Simulation summary

Task: estimate the HSE06 result for CsNdO2 in R-3m (under 2 GPa).
Answer: largest atomic spin magnetic moment 2.837 μ_B

Q: What does DD-PBE0 give for Ag2HgCl2Br2 in C2 (+1.12% [001]/[010] shear strain)?
A: The computed minimum vertical band gap is 3.303 eV.

Q: What does HSE06 give for FrLiMgTeSe in C2221?
A: The computed E_gap is 3.19 eV.

Task: estimate the PBEsol result for SnZn3Se3Te in P3m1.
Answer: ΔE_f -0.45 eV atom⁻¹

Q: What does HSE06+D3(BJ) give for In2Ga6Se7S in P3m1 (+1% biaxial strain parallel to (0001), zero out-of-plane strain)?
A: The computed minimum vertical band gap is 1.364 eV, the energy relative to the unstrained structure is 1.882 meV/atom and the mean in-plane stress σ_∥ (positive = tensile) is 1.207 GPa.

Task: estimate the PET-OMAD-S (machine-learned potential) result for In2GaN2As in P3m1.
Answer: Hill shear modulus 24.10 GPa, isotropic Young's modulus in the Voigt–Reuss–Hill (VRH) scheme 66.40 GPa, C11 111.2 GPa, C12 68.75 GPa, C13 74.79 GPa and C33 175.1 GPa

Task: estimate the AM05 result for Rb2ZnSe2 in Ibam.
Answer: ΔE_f -1.00 eV atom⁻¹

Task: estimate the PBEsol result for Ti4N3 in Cmmm.
Answer: compression modulus 241 GPa

Task: estimate the MACE-MPA-0 (machine-learned potential) result for Zr4RhIn in P4/mmm.
Answer: ΔE_f -0.40 eV atom⁻¹

Q: What does HSE06 give for CaAuAg in Imma (remark: doubtful: it includes the strain energy of another functional's geometry)?
A: The ΔE_f is -0.43 eV atom⁻¹.

Q: What does LAK give for RbMg3ZnPAs2 in Pmm2?
A: The average volume per atom is 24.7 Å^3/atom.

Task: estimate the PBEsol on HSE06 bands + SOC result for SiGe in Pmma (remark: doubtful).
Answer: one-third of the trace of the electron mobility tensor at room temperature 636.6 cm²/Vs, μ_n (∥ strain plane, avg., 300 K) 745.1 cm²/Vs, electron drift mobility at room temperature, perpendicular to the strain plane 419.7 cm²/Vs, hole mobility μ_h at room temperature (averaged over directions) 2645 cm²/Vs, average hole mobility in the strained plane at room temperature 3621 cm²/Vs and hole mobility μ_⊥ at room temperature (perpendicular to the strain plane) 694.5 cm²/Vs

Task: estimate the rev-vdW-DF2 result for WTe2 in C2/m.
Answer: average volume per atom 26.3 Å^3/atom

Q: What does SCAN+rVV10 give for α-As2Te3 in C2/m (-2% biaxial strain in the (001) plane)?
A: The average volume per atom is 27.9 Å^3/atom.
As measured, unstrained As2Te3 (C2/m) has a volume of 28.35 Å³/atom (300 K, diffraction).

Q: What does SCAN+rVV10 give for La6BiAsO12 in R-3?
A: The electron band mass is 1.92 m_e.

Q: What does N12 give for AgPtAs in F-43m?
A: The softest optical mode frequency at q = 0 (negative if unstable) is 118.5 cm-1.

Q: What does PBEsol give for MoPt3 in Pm-3m?
A: The density of states within about 0.2 eV of the Fermi energy is 1.157 states/eV per atom, the mean magnitude of the group velocity on the Fermi surface is 3.114 10⁵ m/s, the spin polarization P close to the Fermi level is 10.39 % and the largest atomic spin magnetic moment is 1.156 μ_B.

Q: What does LC-ωPBE give for InAl3NAs3 in P3m1?
A: The computed minimum vertical band gap is 3.850 eV.

Task: estimate the LDA result for NbMoAg2Al4 in P-4m2 (keeping the NbMoCu2Al4 lattice).
Answer: density of states within about 0.2 eV of the Fermi energy 0.610 states/eV per atom

Task: estimate the r²SCAN result for Y2ZnIn in Fm-3m (+0.5% biaxial strain parallel to (110)).
Answer: softest optical mode frequency at q = 0 (negative if unstable) 107.3 cm-1

Task: estimate the HISS result for Rb2LiMoF6 in Fm-3m.
Answer: largest atomic spin magnetic moment 2.016 μ_B

Q: What does PBEsol give for Na6OTe2 in P-3m1 (remark: without LO-TO splitting)?
A: The ω_max(Γ) is 364 cm-1.

Task: estimate the PET-MAD-S 1.6 (machine-learned potential) result for ZnSiAs2 in R3m (remark: without LO-TO splitting).
Answer: ω_max(Γ) 451 cm-1

Task: estimate the RS-DDH result for Mg3CdO4 in Imm2 (keeping the Mg3ZnO4 lattice).
Answer: computed minimum vertical band gap 4.967 eV